First-principles data

Ag2CdSnSe4 (Pmn21), no spin
functional: r2SCAN+rVV10
volume: 27.5 Å3/atom

As2Co2La (I4/mmm)
functional: DFT-LDA
volume: 16.3 Å3/atom
measured: volume = 17.21 Å³/atom (298 K, diffraction)

BCr2 (Fddd)
functional: r2SCAN meta-GGA
mass per unit volume: 6.80 g/cm3
decomposition energy (negative if stable): 58 meV per atom
cohesive energy: 4.61 eV/atom
DOS(E_F): 0.53 per eV per atom
measured: density = 6.53 g/cm³ (orthorhombic, calculated from the unit cell)

BiCaK (F-43m)
functional: HSEsol
volume: 39.9 Å3/atom